DFT results

Compound	Symmetry	System	Theory	Remark	Result	experimental value
tetragonal Ca₃SbBrCl₂	P4/mmm, tetragonal	-	r2SCAN+D4	without LO-TO splitting	highest Γ-point phonon frequency 269 cm⁻¹	-
rhombohedral LaCa	R-3m, rhombohedral	-	r2SCAN+D3(BJ)	-	volume per atom 39 A^3/atom	-
B2 CuPd	Pm-3m	-	rev-vdW-DF2	-	volume per atom 13 A^3/atom	volume = 13.34 Å³/atom (diffraction)
monoclinic Rb₄H₄TeS₃	Cm, monoclinic	-	MACE-MPA-0+D3(BJ) (machine-learned potential)	-	lowest ω_opt(Γ) (< 0 if imaginary) 30.48 cm⁻¹	-
tetragonal Rb₂KIrCl₆	I4/m, tetragonal	-	DFT-HSE06	-	theoretical direct gap Eg,dir 3.635 eV	-
ZrO2	P42/nmc	+1% uniaxial strain along [001]	DFT (LDA)	-	strain energy per atom 0.894 meV/atom; uniaxial tensile stress (negative in compression) 3.279 GPa	-
tetragonal BeCdGe₂P₄	I-4, tetragonal	-	LMBJ	-	electron effective mass 0.32 m_e	-
L12 tantalum trialuminide	-	-	DFT-PBEsol	-	elastic constant C44 91.20 GPa; Voigt-Reuss-Hill Poisson ratio ν_VRH 0.290; longitudinal sound speed in the polycrystalline material 5.603 km/s; aggregate shear-wave velocity VS 3.045 km/s; Debye temperature derived from elastic moduli 404.4 K	-